First-principles data

- Sr2Ga2Te5 (Pbca): r²SCAN calculated band gap 1.48 eV
- Fe12V5O26(PO4) (C2): r2SCAN+U calculated band gap 1.03 eV
- germanium diiodide (Fd-3m): HSE calculated band gap 2.89 eV; vs expt.: GeI2 (P-3m1): band gap = 2.59 eV (optical measurement)
- Ba2HfReN5 (I4/mmm): r²SCAN calculated band gap 1.45 eV
- CuInO (Cc): r²SCAN calculated band gap 0.00 eV
- iron(III) tantalate (I4_1/a): HSE calculated band gap 3.32 eV
- MnAlB4 (I-4m2): r²SCAN calculated band gap 0.00 eV
- Ba2Sb2Te5 (C2221): r²SCAN calculated band gap 1.42 eV
- nickel tetrafluoride (C2/m): r2SCAN+U+rVV10 calculated band gap 0.00 eV
- SnGe2Sb (P6_3/mmc): r2SCAN+rVV10 calculated band gap 0.00 eV
- MgAlPO (P2): r2SCAN+rVV10 calculated band gap 1.24 eV
- SrZnS2 (P21/c): r²SCAN calculated band gap 3.06 eV
- TlInO2(OH)2 (Pm): HSE calculated band gap 2.20 eV
- Cr3RuN (Pm-3m): r²SCAN calculated band gap 0.00 eV
- Ti2OSe2 (P21/m): r2SCAN+rVV10 calculated band gap 0.00 eV
- Ca2CdO3 (I4/mmm): GW (G0W0@HSE06) calculated band gap 3.78 eV
- CdZn2CrN4 (I-4): r²SCAN calculated band gap 0.60 eV
- YMo5 (F-43m): r²SCAN calculated band gap 0.00 eV
- Mn3Zn2Ge5 (Aem2): r²SCAN calculated band gap 0.00 eV
- Ca3NbO5 (P21/c): HSE calculated band gap 2.18 eV
- Fe4Ge3 (P2_1/m): r²SCAN calculated band gap 0.00 eV
- Cs2NaMo3O9F3 (R3): HSE06 with spin-orbit coupling calculated band gap 4.24 eV
- rock salt thorium monocarbide (Fm-3m): GGA-PBEsol calculated band gap 0.00 eV; vs expt.: band gap = 0 eV (a metal, no gap)
- BaBiSnF7 (P4mm): r²SCAN calculated band gap 3.04 eV